Calculations on MgCdTeS (space group Pm) with PET-MAD-S 1.6 (machine-learned potential) yield a ΔE_mix vs. Pm MgCdTe2 and Pm MgCdS2 of 15.49 meV per atom. In experiments on unstrained TiTe2 (P-3m1), the band gap is 0 eV (metallic, no gap). Calculations on 1T-TiTe2 (+1.5% shear deformation between [1-100] and [11-20]) with HISS yield a calculated band gap E_g of 0.0 eV. With HSE03, we obtain for Rb3CuI2 (rubidium copper iodide) (space group Immm) (remark: doubtful) an effective mass of electrons of 0.70 m₀. Calculations on Rb2Na4Ag2S3O (space group Pm) with PBE0+SOC yield a volume of 27 A^3/atom.